1. Mn4CoAl5 in P4/mmm: vdW-DF-C09 D(E) averaged from about 0.2 eV below to about 0.2 eV above EF 0.475 states/eV per atom, degree of spin polarisation around EF -27.39 %, maximum local spin moment 2.155 Bohr magnetons
2. chalcopyrite zinc tin diphosphide in I-42d, ε_biax = +3% in the (110) plane, all other strains zero: DFT (PBEsol) total energy per atom referenced to zero strain 20.24 meV/atom, avg. in-plane stress (+ = tension) 4.665 GPa
3. Mn2Ni3 in R-3m, biaxial ε∥ = -2.4%, (10-10) plane: MEAM (force field) total energy per atom referenced to zero strain 11.64 meV/atom, avg. in-plane stress (+ = tension) -6.976 GPa
4. CsCl-type ThBi: optB86b-vdW K0 80 GPa
5. Cd3PbS4 in Pm-3m: DFT (r2SCAN) K0 72 GPa
6. germanium in R-3m: DFT (PBEsol) mean atomic volume 19.0 A^3/atom [measured: Ge (Fd-3m): volume = 22.64 Å³/atom (298 K, diffraction)]
7. AgPS in Pnma: DFT (PBEsol) mean atomic volume 20.1 A^3/atom
8. MgNbCu4 in F-43m: DFT (PBEsol) E_form 0.08 eV atom⁻¹
9. fcc argon in Fm-3m, under 2 GPa pressure: rVV10 conduction-band effective mass 0.48 m_e [measured: Ar (solid, Fm-3m) at ambient pressure: electron mass = 0.45 m_e (from Wannier series of CH3I impurity, impurity exciton spectra)]
10. Cd2SnZnO4 in P2/m, under 16 GPa pressure: TPSS theoretical band gap 0.00 eV
11. Cr4Co2CAs in P-3m1: HISS D(E) averaged from about 0.2 eV below to about 0.2 eV above EF 0.561 states/eV per atom
12. TiVMn2S8 in P1: hybrid DFT (HSE06) maximum local spin moment 3.435 Bohr magnetons
13. Y3C2 in R-3m: mBEEF D(E) averaged from about 0.2 eV below to about 0.2 eV above EF 0.257 states/eV per atom
14. CoNi in Pmma: PBEsol+DMFT theoretical band gap 0.00 eV
15. GaB3NPAs2 in Cm: GFN1-xTB (tight binding) θD^el 592.5 K
16. C29H23OP in Cc, under 2 GPa pressure: HSE06+D3(BJ) theoretical minimum direct band gap 4.388 eV
17. CaPbHgO2Cl2 in Cm: rSCAN (remark: doubtful: it includes the strain energy of another functional's geometry) E_form -1.73 eV atom⁻¹
18. PdSe2 in C2/c: HSE06+D3(BJ) E_form -0.40 eV atom⁻¹
19. C6H4N2O in P21/c, at 0.5 GPa: B1WC theoretical minimum direct band gap 3.611 eV
20. Au2Cu3NiSn2 in Amm2: DFT (r2SCAN) mean atomic volume 15.7 A^3/atom
21. Cu2MnSbS4 in Fmm2, spins parallel: DFT (r2SCAN) D(E) averaged from about 0.4 eV below to about 0.4 eV above EF 0.274 states/eV per atom, degree of spin polarisation around EF 57.42 %, maximum local spin moment 3.897 Bohr magnetons
22. NbCu2Co in P4/mmm: hybrid DFT (HSE06) D(E) averaged from about 0.2 eV below to about 0.2 eV above EF 0.693 states/eV per atom, average Fermi velocity 4.982 10⁵ m/s
23. Cs2Cu2HfSe4 in C2: MACE-MPA-0+D3(BJ) (machine-learned potential) G_Hill 13.66 GPa, Young's modulus (Voigt–Reuss–Hill average) 34.78 GPa, maximum phonon frequency at Γ (simulation cell) 255.3 cm^-1, total energy with respect to the C222 configuration with 100% unlike-atom pairs 101.7 meV/atom, Poisson's ratio (Voigt–Reuss–Hill average) 0.273, aggregate compressional wave velocity VP 2.744 km s⁻¹
24. MoAgPt in Cmmm: hybrid DFT (HSE06) (remark: without LO-TO splitting) highest-frequency Γ mode without LO–TO splitting 206 cm^-1
25. Na2CrO4 in R-3, +0.5% biaxial strain in the (0001) plane: DFT (PBEsol) total energy per atom referenced to zero strain 0.148 meV/atom, avg. in-plane stress (+ = tension) 0.314 GPa
26. rhombohedral CoLa2MnO6: DFT (PBEsol) mean atomic volume 11.3 A^3/atom
27. In2AlSb3 in I4/mmm, uniaxially strained by +3% along [110]: hybrid DFT (HSE06) theoretical band gap 0.00 eV
28. Mg6SSeTe4 in P3m1: DFT (PBEsol) theoretical minimum direct band gap 1.731 eV
29. SrSnN2O8 in C2/m: DFT (r2SCAN) conduction-band effective mass 0.64 m_e
30. Li2BeSnSe4 in I-4, under 0.5 GPa pressure: DFT (PBEsol) mean atomic volume 22.5 A^3/atom
31. Y2InGa2N5 in I4mm: hybrid DFT (HSE06) theoretical minimum direct band gap 1.470 eV
32. Rb2GeBr4 in I4/mmm: DFT (PBEsol) conduction-band effective mass 0.17 m_e